DFT results

- zirconium mononitride (Fm3̄m), at the lattice parameters of TiN: DFT (PBEsol) bulk modulus 673 GPa [experiment: unstrained ZrN (cubic rocksalt, Fm-3m): bulk modulus 249 GPa]
- Ga3PAs2 (P3m1), on the lattice of In3PAs2: GFN1-xTB (tight binding) bulk modulus 27 GPa
- Ba3HfNb2O9 (P4/mmm): SevenNet-l3i5 (machine-learned potential) bulk modulus 162 GPa
- Se (Pm-3m): PET-MAD-S 1.6 (machine-learned potential) bulk modulus 74 GPa [experiment: Se (P3221): bulk modulus 14.9 GPa (single crystal, high-pressure single-crystal X-ray diffraction)]
- Hf₂PtNiSi₂ (P2₁/m): SevenNet-l3i5 (machine-learned potential) bulk modulus 179 GPa
- Ba₂TiFeO₆ (P4/mmm): PET-OMat-S (machine-learned potential) bulk modulus 129 GPa
- CaMgZr₂P₄ (P4/mmm): MACE-MPA-0 (machine-learned potential) bulk modulus 91 GPa
- Ni (Fm-3m): rVV10 bulk modulus 191 GPa [experiment: bulk modulus 177 GPa (fcc)]
- PbCaF₄ (R3̄m): DFT (PBEsol) bulk modulus 80 GPa
- Y3AlO6 (R3): MACE-MPA-0 (machine-learned potential) bulk modulus 151 GPa
- ZrTaSi₂ (R3̄m): PET-MAD-S 1.6 (machine-learned potential) bulk modulus 139 GPa
- marcasite-type ruthenium diantimonide (Pnnm): DFT (LDA) bulk modulus 131 GPa
- AgBaGaF₆ (P312): PET-MAD-S 1.6 (machine-learned potential) bulk modulus 55 GPa
- WNi2Al (Fm-3m), on the lattice of TiNi2Al: PET-OMat-S (machine-learned potential) bulk modulus 219 GPa
- ZnSiSb₂ (P3m1): PET-OMAD-S (machine-learned potential) bulk modulus 52 GPa
- Sn₅Si₃ (P3m1): PET-OMAD-S (machine-learned potential) bulk modulus 51 GPa